Simulation summary

TaV2PN [Cmcm]
functional: DFT (r2SCAN)
net magnetic moment: 0.00 μB/atom

TiSe [Pnma]
functional: DFT-PBE
density: 5.98 g/cm³
energy above competing phases: 26 meV/atom
cohesive energy: 5.07 eV/atom
states at Fermi level: 0.56 per eV per atom

CrI3 [C2/m]
functional: r2SCAN+rVV10
calculated least direct gap: 1.33 eV
measured: optical gap = 1.14 eV (single crystal, 300 K, transmittance and reflectance)

Lu₃Fe₂Si₃ [Cmcm, no. 63]
functional: DFT (r2SCAN)
formation energy: -0.65 eV/atom

CsLaMnSe3 [Cmcm]
functional: r2SCAN+rVV10
net magnetic moment: 0.00 μB/atom

Ca₂MnOsO₆ [P2₁/c, no. 14]
functional: DFT-PBE
formation energy: -2.04 eV/atom

VIr₂ [Immm, no. 71]
functional: DFT-PBE
density: 17.09 g/cm³
energy above competing phases: 149 meV/atom
cohesive energy: 7.05 eV/atom
states at Fermi level: 0.96 per eV per atom

KLaHf₂S₆ [C2/m, no. 12]
functional: DFT-PBEsol
formation energy: -1.71 eV/atom

strontium calcium orthosilicate [Pnma, no. 62]
functional: DFT (r2SCAN)
formation energy: -3.30 eV/atom

uranium oxide telluride [P4/nmm, no. 129]
functional: hybrid DFT (HSE06)
calculated least direct gap: 0.10 eV

Cs₃Si₂O₃(OH)₅ [Cm, no. 8]
functional: DFT (r2SCAN)
density: 3.46 g/cm³
energy above competing phases: 12 meV/atom
cohesive energy: 4.51 eV/atom

fluorite cadmium difluoride [Fm3̄m, no. 225]
functional: r2SCAN0
net magnetic moment: 0.00 μB/atom

KCu₂Te₂ [I4/mmm, no. 139]
functional: DFT (r2SCAN)
formation energy: -0.50 eV/atom

CaTh₂I₆ [P3̄m1, no. 164]
functional: hybrid DFT (HSE06)
calculated band gap: 0.75 eV

SrHg(CO3)2 [P21/c]
functional: DD-r2SCANH with spin-orbit coupling
calculated band gap: 6.71 eV

cubic potassium hexabromoselenate(IV) [Fm3̄m, no. 225]
functional: DFT-PBE
formation energy: -0.90 eV/atom

spinel dicobalt titanate [Fd3̄m, no. 227]
functional: r2SCAN+rVV10
density: 5.18 g/cm³
energy above competing phases: 68 meV/atom
cohesive energy: 5.84 eV/atom
measured: density = 5.1 g/cm³ (cubic, 298 K)

D019 MoIr₃
functional: DFT (r2SCAN)
shear modulus: 203 GPa
Young's modulus: 514 GPa

Y₃SbSe₆ [P2₁/m, no. 11]
functional: r2SCAN+rVV10
calculated band gap: 1.54 eV

LaY₆Pd₃ [P6₃mc, no. 186]
functional: DFT-PBE
volume: 27.6 Å³/atom

KNiCrF₆ [Imma, no. 74]
functional: DFT (r2SCAN)
density: 3.35 g/cm³
energy above competing phases: 15 meV/atom
cohesive energy: 4.42 eV/atom

SrAuBi [P63mc]
functional: DFT-PBE
net magnetic moment: 0.00 μB/atom

Gd₃HgN [Pm3̄m, no. 221]
functional: DFT (r2SCAN)
calculated band gap: 0.00 eV

Ca₄MnBN₆ [I4̄2m, no. 121]
functional: DFT (r2SCAN)
net magnetic moment: 0.00 μB/atom

lonsdaleite elemental silicon
functional: LAK
formation energy: 0.02 eV/atom

SrSi₄As₂ [Cmmm, no. 65]
functional: DFT (r2SCAN)
calculated band gap: 0.00 eV

rock-salt TlBr [Fm-3m]
functional: hybrid DFT (HSE06)
calculated least direct gap: 2.87 eV
measured: TlBr (CsCl structure, Pm-3m): smallest direct gap = 3.02 eV (4.2 K, X6+ to X6-)

NaC10 [Cmmm]
functional: r2SCAN+rVV10
formation energy: 0.02 eV/atom

Mn₂NiCuAs₂ [P6̄2m, no. 189]
functional: DFT (r2SCAN)
density: 7.36 g/cm³
cohesive energy: 3.77 eV/atom
states at Fermi level: 0.32 per eV per atom

CsCl-type silver monobromide [Pm3̄m, no. 221]
functional: hybrid DFT (HSE06)
calculated band gap: 1.31 eV
measured: AgBr (Fm-3m): band gap = 2.5 eV (powder, UV-vis diffuse reflectance)

dimanganese silicate [Pc, no. 7]
functional: DFT (r2SCAN)
density: 3.59 g/cm³
cohesive energy: 5.59 eV/atom
measured: Mn2SiO4 (tephroite (olivine type), Pnma): density = 4.1545 g/cm³ (298 K, X-ray density, X-ray diffraction)

CuNbS₂ [R3m, no. 160]
functional: DFT-PBEsol
formation energy: -0.87 eV/atom